crystal  symmetry  system  experiment  method  remark  result
Ca2 O4 Rh1  I4/mmm  -  -  MACE-MPA-0 (machine-learned potential)  -  E_form -2.1 eV atom⁻¹
Ge1 Sb1 Sc1 Te4  Cm  -  -  r2SCAN+rVV10  -  volume per atom 31 Å3/atom
Ag1 Bi4 Pd3 Sr2  P4̄m2  -  -  mBEEF  -  volume per atom 26 Å3/atom
Al2 N5 Sc2 Y1  C2/m  (001) biaxial strain, ε∥ = +1%, ε⊥ = 0  -  DFT (PBEsol)  -  calculated band gap Eg 0.7 eV
Ir1 Mo2 Pt5  Amm2  biaxial ε∥ = -1%, (001) plane  -  DFT (PBEsol)  -  electronic DOS in a window of about ±0.2 eV centered on the Fermi energy 0.863 states/eV per atom; strain-induced change in total energy 5.081 meV atom⁻¹; half-trace of the in-plane stress tensor (compression negative) -5.405 GPa
Ag2 S3 Se1 Sn1 Sr1  P1  ε_[010] = -1.5%, uniaxial  -  hybrid DFT (HSE06)  -  unit-cell parameter a 6.404 angstrom; unit-cell edge length b 6.316 angstrom; unit cell dimension c 6.423 angstrom; ρ 4.952 g/cm3; nearest-neighbor distance averaged over all atoms 2.525 angstrom; shortest Sr–X distance (X in the first shell) 3.157 angstrom
PdPt2NiGe2  P3m1  +3% uniaxial strain along [1-100]  -  DFT (r2SCAN)  -  unit-cell parameter a 4.085 angstrom; unit cell dimension c 6.440 angstrom; ρ 12.79 g/cm3; nearest-neighbor distance averaged over all atoms 2.449 angstrom; shortest Pt–X distance (X in the first shell) 2.473 angstrom; first-shell Pt bond distance (max.) 3.059 angstrom
As1 Cl5  C2/m  under 0.5 GPa  -  HSE06+D3  -  unit-cell parameter a 16.06 angstrom; unit-cell edge length b 7.876 angstrom; unit cell dimension c 9.114 angstrom; ρ 2.582 g/cm3; nearest-neighbor distance averaged over all atoms 2.190 angstrom; shortest As–X distance (X in the first shell) 2.079 angstrom
Co4 Ge4 V3 Zr1  Pm  cell parameters taken from V₃WCo₄Ge₄  -  DFT (LDA)  -  electronic DOS in a window of about ±0.4 eV centered on the Fermi energy 0.843 states/eV per atom
VGe2  I4/mmm  -  -  DFT (LDA)  -  volume per atom 14 Å3/atom
C₄H₆I₂N₂Zn  Cmcm  -  a = 8.705, b = 11.391, c = 10.512 Å (220 K, diffraction, on the paper's own axes)  HSE06+D3  -  unit-cell parameter a 8.761 angstrom; unit-cell edge length b 11.26 angstrom; unit cell dimension c 10.75 angstrom; ρ 2.514 g/cm3; nearest-neighbor distance averaged over all atoms 1.363 angstrom; shortest N–X distance (X in the first shell) 1.148 angstrom
Cd1 Mg1 O4 Zn2  R3m  biaxial ε∥ = +3%, (112̄0) plane  -  DFT (r2SCAN)  -  hole effective mass mh* harmonically averaged over directions 0.693 m_0; strain-induced change in total energy 15.22 meV atom⁻¹; half-trace of the in-plane stress tensor (compression negative) 6.405 GPa
Mg2CuAlS4  I-42m  -  -  hybrid DFT (HSE06)  -  average electron effective mass 0.25 m_0
Ir5 P5 Ta4  I4̄  under 2 GPa  -  hybrid DFT (HSE06)  doubtful  average electron effective mass 0.50 m_0
Lu1 Ni1 Pt2  P4/mmm  -  -  DFT (PBEsol)  -  magnetic moment per atom 0.1 Bohr magnetons per atom
C₂₆H₁₇F₂NO₄  P1̄  -  -  DFT (LDA)  -  calculated smallest valence-to-conduction band gap at the same k-point 2.800 eV